DFT results

Calculations on PbP$_{2}$O$_{7}$ (space group P2$_{1}$, #4) with r2SCAN+rVV10 yield a density ρ of 4.58 g/cm3, an E$_{hull}$ (compound itself excluded from the hull) of 35 meV atom⁻¹ and a cohesive energy of 4.98 eV/atom.
Calculations on Cs2AgBr3 (space group Pnma) with r2SCAN+rVV10 yield an E$_{f}$ of -1.52 eV/atom.
Calculations on Ba$_{2}$TeSe (space group R$\bar{3}$m, #166) with r2SCAN+rVV10 yield a magnetization M of 0.00 μ_B/atom.
With r2SCAN meta-GGA, we obtain for TbCoGe3 (space group Cmmm) an atomic volume of 17.9 Å³ per atom.
Calculations on CrOCl$_{2}$ (space group Immm, #71) with r2SCAN+U+rVV10 yield an atomic volume of 17.8 Å³ per atom.
With r2SCAN+rVV10, we obtain for LaPdAs(10$\bar{1}$2) surface (space group P6$_{3}$/mmc, #194) a surface energy of 1.19 J/m2.
With r2SCAN meta-GGA, we obtain for BaLa$_{2}$PtO$_{5}$ (space group P4/mbm, #127) an atomic volume of 15.8 Å³ per atom. In experiments on it, the volume is 15.73 Å³/atom (diffraction).
Calculations on YMg$_{2}$Si$_{2}$ (space group P4/mmm, #123) with DFT-LDA yield an E$_{f}$ of -0.43 eV/atom.
Calculations on LiOs (space group P$\bar{6}$m2, #187) with GGA-PBE yield an E$_{f}$ of 0.17 eV/atom.
With r2SCAN+rVV10, we obtain for CrBrCl$_{2}$ (space group C2/m, #12) a calculated band gap E$_{g}$ of 2.06 eV.
Calculations on germanous oxide (GeO) (space group Pca2$_{1}$, #29) with HSE06 hybrid DFT yield a calculated band gap E$_{g}$ of 2.67 eV.
With GGA-PBE, we obtain for CaCu5-type ThNi$_{5}$ a largest local moment of 0.28 Bohr magnetons, a saturation magnetization of 0.15 T, an abs(P(E$_{F}$)) of 40 % and an energy of the lowest non-ferromagnetic order relative to the ferromagnetic state of 5 meV per magnetic atom.
Calculations on OsPtSi(001) surface (space group Pnma, #62) with r2SCAN meta-GGA yield a surface energy of 2.11 J/m2.
With r2SCAN+rVV10, we obtain for RhTeI (space group P$\bar{3}$m1, #164) a density ρ of 7.38 g/cm3, an E$_{hull}$ (compound itself excluded from the hull) of 9 meV atom⁻¹, a cohesive energy of 3.64 eV/atom and a N(E$_{F}$) of 0.25 per eV per atom.
With r2SCAN meta-GGA, we obtain for anatase-type tin(IV) oxide (space group I4$_{1}$/amd, #141) an E$_{f}$ of -1.78 eV/atom. Experimentally, SnO2 (tetragonal, P42/mnm) has a formation enthalpy of -2.006 eV/atom (298 K).
Calculations on RbLaMo$_{2}$O$_{8}$ (space group I$\bar{4}$, #82) with HSE06 hybrid DFT yield a calculated band gap E$_{g}$ of 4.89 eV.